{"compound": "tetragonal BaMgAu₂Sn intermetallic", "space_group": "I4̄m2, #119", "method": "optB86b-vdW", "formation energy per atom [eV atom⁻¹]": -0.66}
{"compound": "tetragonal Ti₅Ru intermetallic", "space_group": "P4/mmm, #123", "method": "r2SCAN meta-GGA", "crystal density [g/cm3]": 5.769, "nearest-neighbor distance averaged over all atoms [Å]": 2.744, "unit cell dimension a [Å]": 3.044, "c-axis lattice parameter [Å]": 10.57, "mean distance between the Ti site and its first-shell neighbors [Å]": 2.896}
{"compound": "orthorhombic LaBr₂Cl", "space_group": "Cmcm, #63", "method": "DFT (PBEsol)", "formation energy per atom [eV atom⁻¹]": -2.28}
{"compound": "monoclinic LaLu₂Y₃Bi₆ intermetallic", "space_group": "C2/m, #12", "method": "r2SCAN meta-GGA", "average distance from La to its 6 nearest neighbors [Å]": 3.243, "average distance from Lu to its 6 nearest neighbors [Å]": 3.140}
{"compound": "hexagonal titanium oxide (TiO)", "space_group": "P6̄m2, #187", "method": "r2SCAN meta-GGA", "DOS within ~0.2 eV of EF [states/eV per atom]": 0.029}
{"compound": "LaY2Cd", "space_group": "P4/mmm", "method": "HSE06 hybrid DFT", "computed band gap [eV]": 0.00}
{"compound": "dhcp Pd", "space_group": "P63/mmc", "method": "PET-MAD-S 1.6 (machine-learned potential)", "atomic volume [Å^3/atom]": 14.9, "measured": "Pd (Fm-3m): volume 14.71 Å³/atom (diffraction)"}
{"compound": "TiPtAu2", "space_group": "Cmcm", "method": "EAM (force field)", "G_Hill [GPa]": 28.83, "Young's modulus E in the Hill approximation [GPa]": 81.56, "VRH Poisson's ratio": 0.414, "speed of sound (longitudinal, polycrystalline) [km s⁻¹]": 3.546, "vt (polycrystal) [km s⁻¹]": 1.356, "Debye characteristic temperature from elastic data [K]": 178.6}
{"compound": "Ba3SrO4", "space_group": "Cmmm", "method": "HSE06+BSE", "real part of the complex refractive index at 589 nm with excitonic effects": 2.095}
{"compound": "rhombohedral scandium gold oxide (ScAuO₂)", "space_group": "R3̄m, #166", "method": "PBEsol+U", "electron band mass [m0]": 0.61}
{"compound": "Ta4CoP", "space_group": "I422", "method": "DFT (PBEsol)", "DOS within ~0.2 eV of EF [states/eV per atom]": 0.549, "G_Hill [GPa]": 138.0, "Young's modulus E in the Hill approximation [GPa]": 349.4, "second-order elastic constant C11 [GPa]": 423.7, "second-order elastic constant C12 [GPa]": 173.3, "second-order elastic constant C13 [GPa]": 153.2}
{"compound": "rhombohedral potassium sodium barium bromide (KNaBa₂Br₆)", "space_group": "R3, #146", "system": "+1.5% equibiaxial strain in (0001)", "method": "HSE06 hybrid DFT", "computed band gap [eV]": 5.59}
{"compound": "tetragonal MgLaZn₂Cd intermetallic", "space_group": "I4̄m2, #119", "method": "HSE06 hybrid DFT", "remark": "doubtful: it includes the strain energy of another functional's geometry", "formation energy per atom [eV atom⁻¹]": -0.31}
{"compound": "Rb2Cd2F4BrCl", "space_group": "I4mm", "method": "r2SCAN meta-GGA", "unit cell dimension a [Å]": 6.006, "c-axis lattice parameter [Å]": 13.11, "crystal density [g/cm3]": 4.123, "nearest-neighbor distance averaged over all atoms [Å]": 2.403}
{"compound": "monoclinic AsSeF", "space_group": "P2₁/m, #11", "method": "HSE06+D3(BJ)", "computed Eg^dir [eV]": 2.275, "directionally averaged hole effective mass (harmonic mean) [m0]": 0.486, "G_Hill [GPa]": 14.33, "Young's modulus E in the Hill approximation [GPa]": 35.00, "VRH Poisson's ratio": 0.222}
{"compound": "monoclinic AlGa₃GeAs₂Se", "space_group": "Cm, #8", "method": "RS-DDH", "computed band gap [eV]": 1.28}
{"compound": "orthorhombic Ca₃GeO", "space_group": "Imma, #74", "method": "MACE-MPA-0+D3(BJ) (machine-learned potential)", "lowest Γ-point phonon frequency excluding acoustic modes (imaginary reported as negative) [cm⁻¹]": -32.33}
{"compound": "RbHgAlF6", "space_group": "P312", "system": "on the lattice of RbHgGaF6", "method": "HISS+SOC", "computed Eg^dir [eV]": 6.074}
{"compound": "trigonal As₃AlN₃P", "space_group": "P3m1, #156", "method": "r2SCAN meta-GGA", "atomic volume [Å^3/atom]": 17.7}
{"compound": "orthorhombic TaIrCu intermetallic", "space_group": "Cmcm, #63", "method": "OFR2", "atomic volume [Å^3/atom]": 15.0}
{"compound": "orthorhombic lanthanum ruthenium boride (LaRu₂B₂)", "space_group": "Fddd, #70", "method": "SevenNet-l3i5 (machine-learned potential)", "formation energy per atom [eV atom⁻¹]": -0.54}
{"compound": "trigonal Hf₂N₂S", "space_group": "P3̄m1, #164", "system": "+2.25% [0001] uniaxial strain", "method": "PBEsol on HSE06 bands+SOC", "direction-averaged μe at 300 K [cm²/(V s)]": 142.1, "electron mobility μe in the loading direction at T = 300 K [cm²/(V s)]": 93.42, "mean electron mobility transverse to the applied stress at 300 K [cm²/(V s)]": 166.5, "isotropically averaged hole mobility (T = 300 K) [cm²/(V s)]": 144.1, "μp (∥ stress, 300 K) [cm²/(V s)]": 187.0, "mean transverse hole mobility μh (⊥ loading axis, T = 300 K) [cm²/(V s)]": 122.6}
{"compound": "cubic LaGa₂ intermetallic", "space_group": "Fd3̄m, #227", "method": "optB88-vdW", "formation energy per atom [eV atom⁻¹]": -0.56, "measured": "LaGa2 (P6/mmm): formation enthalpy -207.6 kJ/mol (298 K, direct synthesis calorimetry)"}
{"compound": "cubic lithium oxide (Li₂O)", "space_group": "Fm3̄m, #225", "system": "+4.5% strain along the [001] axis, no transverse cell relaxation", "method": "DFT (PBEsol)", "ε(0)": 8.2, "measured": "unstrained Li2O (Fm-3m): static permittivity 8.8 (polycrystal, 298 K)"}